Simulation summary

## double perovskite Ba$_{2}$YBiO$_{6}$ [Fm$\bar{3}$m, no. 225]
PBE results
remark: without LO-TO splitting
ω$_{max}$(Γ): 680 cm-1

## β-PbF$_{2}$, biaxially strained by +3% in the (111) plane
PBEsol results
mean atomic volume: 17.5 Å3/atom
expt.: unstrained PbF2 (Fm-3m): volume = 18.02 Å³/atom (diffraction)

## La$_{2}$LuScO$_{6}$ [Cm, no. 8]
PBE results
mean atomic volume: 15.8 Å3/atom

## CaMg$_{2}$Bi$_{2}$ [P$\bar{3}$m1, no. 164], under uniaxial strain of +3% in the [0001] direction, other dimensions fixed
r²SCAN results
average distance from each atom to its closest neighbor: 3.011 Å
shortest Ca nearest-neighbour distance: 3.364 Å
maximum first-shell bond length around calcium: 3.364 Å

## NaNbO$_{3}$ [R3m, no. 160]
GW (G0W0@PBE) results
calculated bandgap energy: 3.71 eV
expt.: NaNbO3 (orthorhombic perovskite, Pbcm): band gap = 3.45 eV

## ZrNbGe$_{2}$ [Immm, no. 71]
PBE results
DOS within ~0.2 eV of E$_{F}$: 0.458 states/eV per atom
Fermi velocity averaged over the Fermi surface: 5.717 10⁵ m/s

## NbOSe [Cmmm, no. 65]
PBEsol results
ΔH$_{f}$: -1.56 eV per atom

## BaHfH$_{6}$ [C2/m, no. 12]
RPBE results
remark: doubtful: the gap is so narrow that the bands may be crossed or inverted
calculated lowest direct band-gap energy E$_{dir}$: 0.406 eV

## Ta$_{2}$O$_{5}$ [Cmmm, no. 65], biaxially strained by -0.5% in the (010) plane
LDA results
remark: doubtful
electron effective mass m*: 0.38 mₑ

## Mg$_{2}$TiHfO$_{6}$ [R3, no. 146]
MACE-MPA-0 (machine-learned potential) results
remark: without LO-TO splitting
ω$_{max}$(Γ): 669 cm-1

## BaTiO3 [Pm], +1.5% biaxial strain in the (001) plane, other dimensions held
PBEsol results
remark: doubtful
average distance from each atom to its closest neighbor: 2.101 Å
shortest O nearest-neighbour distance: 1.832 Å
maximum first-shell bond length around oxygen: 2.023 Å

## hcp Cd [P63/mmc], at 4 GPa
PBEsol results
basal-plane ρλ: 12.62 10⁻¹⁶ Ω m²
ρλ along the c-axis: 10.03 10⁻¹⁶ Ω m²

## Y$_{2}$InGaO$_{6}$ [R3, no. 146]
PBEsol results
Voigt–Reuss–Hill shear modulus: 59.24 GPa
Young's modulus (Voigt–Reuss–Hill average): 158.5 GPa
second-order elastic constant C$_{11}$: 276.2 GPa
second-order elastic constant C$_{12}$: 156.4 GPa
second-order elastic constant C$_{13}$: 104.2 GPa

## ordered Hg$_{0.5}$Zn$_{0.5}$S [P6$_{3}$mc, no. 186], at 3 GPa
Stillinger-Weber (force field) results
mean atomic volume: 21.6 Å3/atom

## Al6PN5 [P31m]
PBE results
remark: doubtful
hole effective mass m$_{h}$* harmonically averaged over directions: 0.805 mₑ

## Sr$_{2}$YInTe$_{5}$ [Cmc2$_{1}$, no. 36]
r²SCAN results
electron effective mass m*: 0.25 mₑ

## Cu$_{3}$Au$_{3}$Sn$_{2}$ [P$\bar{6}$m2, no. 187]
PBEsol results
calculated bandgap energy: 0.00 eV

## Pt$_{3}$IrSi$_{4}$ [Pm, no. 6], biaxially strained by -1.5% in the (001) plane
PBE results
calculated bandgap energy: 0.00 eV

## cubic Sr$_{2}$NiWO$_{6}$
PBEsol results
mean atomic volume: 12.1 Å3/atom
expt.: Sr2NiWO6 (I4/m): volume = 12.22 Å³/atom (diffraction)

## MnTiO$_{2}$Br$_{2}$ [Pmm2, no. 25], under biaxial strain of +2% in the (001) plane, other dimensions fixed
vdW-DF results
calculated bandgap energy: 0.00 eV

## InGaTe2, sheet
PBEsol+D3(BJ) results
calculated lowest direct band-gap energy E$_{dir}$: 1.502 eV

## IrO$_{2}$, free-standing 2D crystal
LDA results
workfunction: 6.56 eV

## YInGa$_{2}$Al$_{2}$P$_{6}$ [Cm, no. 8], biaxially strained by -2.4% in the (010) plane
MACE-MPA-0 (machine-learned potential) results
mean atomic volume: 22.6 Å3/atom

## PtPdSi$_{2}$ [Pmmm, no. 47], same cell size and shape as PtPdNi$_{2}$
WC results
DOS within ~0.2 eV of E$_{F}$: 0.547 states/eV per atom
Fermi velocity averaged over the Fermi surface: 4.893 10⁵ m/s